## SrLi2O2 in I41/amd
r²SCAN results
volume: 13.6 Å³/atom

## BrCd2Cl5Cs2 in Cm
r²SCAN results
volume: 30.1 Å³/atom

## Ga3InS6 in R3
r²SCAN results
theoretical smallest direct gap: 1.130 eV

## CdTe in P63/mmc
PBEsol results
bulk modulus: 56 GPa
experimental value: CdTe (F-43m): bulk modulus 42.4 GPa

## CHf2N2V2 in Imm2
r2SCAN+SOC results
volume: 11.7 Å³/atom

## Sb2Ta in P4/nmm
HSE06 results
theoretical band gap: 0.00 eV
experimental value: Sb2Ta (C2/m): band gap 0 eV (a metal, no gap)

## BaP2O6 in P-31m
SCAN+rVV10 results
theoretical smallest direct gap: 5.804 eV

## AgCl6NaPt in P312
r²SCAN results
electron effective mass: 1.77 m_e